Within vdW-DF2, pyrochlore Os2KO6 is found to have a longitudinal sound velocity of 5.83 km/s, a shear wave velocity of 3.39 km/s and a Debye temperature of 450 K. Experimentally, it has a Debye temperature of 280 K (β-pyrochlore).
Fe2BaSe3 (#62) was studied in vdW-DF2, where its longitudinal sound velocity equals 3.08 km/s, its shear wave velocity equals 1.63 km/s and its Debye temperature equals 177 K. In the lab, it shows a Debye temperature of 205 K (orthorhombic, double chains of edge-sharing FeSe4 tetrahedra, single crystal, calorimetric, heat capacity).
Co3LuB2 (#191) was studied in optB88-vdW, where its longitudinal sound velocity equals 6.30 km/s, its shear wave velocity equals 3.61 km/s and its Debye temperature equals 542 K. Experimentally, Co3LuB2 (P6/mmm) has a Debye temperature of 476 K (calorimetric, specific heat).
Within optB88-vdW, C15 Bi2Rb is found to have a longitudinal sound velocity of 2.44 km/s, a shear wave velocity of 1.14 km/s and a Debye temperature of 115 K. When Bi2Rb (Fd-3m) is measured, the Debye temperature is 127 K (single crystal, calorimetric, low-temperature specific heat).
fcc calcium (#225) was studied in BEEF-vdW, where its longitudinal sound velocity equals 4.23 km/s, its shear wave velocity equals 2.33 km/s and its Debye temperature equals 213 K. Measurements on it find a longitudinal speed of sound of 4180 m/s, or 4.18 km/s (α (Cu type, fcc)), a transverse speed of sound of 2210 m/s (α (Cu type, fcc)) and a Debye temperature of 226 K (calorimetric, fitted to heat capacity curve).
Within SCAN, PtHg2 (P4/mmm) is found to have a longitudinal sound velocity of 3.07 km/s, a shear wave velocity of 1.36 km/s and a Debye temperature of 159 K. As measured, it has a Debye temperature of 167 K (tetragonal, from recoil-free fraction, two-phase HgPt + Hg2Pt sample, 199Hg Mössbauer spectroscopy).
LiH (Fm-3m) was studied in vdW-DF2, where its longitudinal sound velocity equals 10.3 km/s, its shear wave velocity equals 6.90 km/s and its Debye temperature equals 1095 K. In the lab, LiH (Fm-3m) shows a longitudinal speed of sound of 10.15 km/s (polycrystal, 298 K, 7Li isotope, Voigt average of single-crystal constants, ultrasound), a transverse speed of sound of 6.83 km/s (polycrystal, 298 K, 7Li isotope, Voigt average of single-crystal constants, ultrasound) and a Debye temperature of 1083 K (300 K, from elastic constants, from ultrasonic elastic constants).
marcasite chromium diantimonide was studied in DFT (r2SCAN), where its longitudinal sound velocity equals 4.28 km/s, its shear wave velocity equals 2.56 km/s and its Debye temperature equals 293 K. Measurements on CrSb2 (Pnnm) find a Debye temperature of 281 K (orthorhombic marcasite, single crystal, calorimetric, heat capacity).